First-principles data

Formula, Space group, System, Method, Calculated VBM–CBM gap [eV], measured
orthorhombic Sn4GeSi3, "Pmm2, #25", biaxially strained by -2.4% in the (010) plane, DFT-r2SCAN, 0.00, -
W, -, biaxially strained by -4.5% in the (001) plane, WC, 0.00, "unstrained W (Im-3m): band gap = 0 eV (a metal, no gap)"
orthorhombic BiOCl, "Pnma, #62", -, r2SCAN+D4, 3.48, BiOCl (P4/nmm): band gap = 3.2 eV (approximate value)
HfWO5, Pm, +1.2% shear strain between [010] and [001], DFT-r2SCAN, 1.99, -
W3MoS4Se4, Pm, -1.5% uniaxial strain along [010], HSE06@PBE, 1.22, -
cubic HfNiSi, "F-43m, #216", -, DFT-PBEsol, 0.72, -
tetragonal GeSe2, "P42/nmc, #137", -, DFT-HSE06, 0.97, GeSe2 (amorphous): optical gap = 2.1 eV (298 K)
tetragonal SrAl2ZrO6, "P4/mmm, #123", -, HSE06@PBE, 3.63, -
tetragonal GeSi5N8, "I-4, #82", -, DFT-HSE06, 5.21, -
orthorhombic CdZnGeO4, "Imma, #74", -, mBJ, 2.60, -
trigonal MgGeNP, "P3m1, #156", -, HSE06@PBE, 2.15, -
monoclinic Ga5AlP6, "Cm, #8", "(001)-plane biaxial strain: +4.5%, cell clamped out of plane", HSE06@PBE, 1.83, -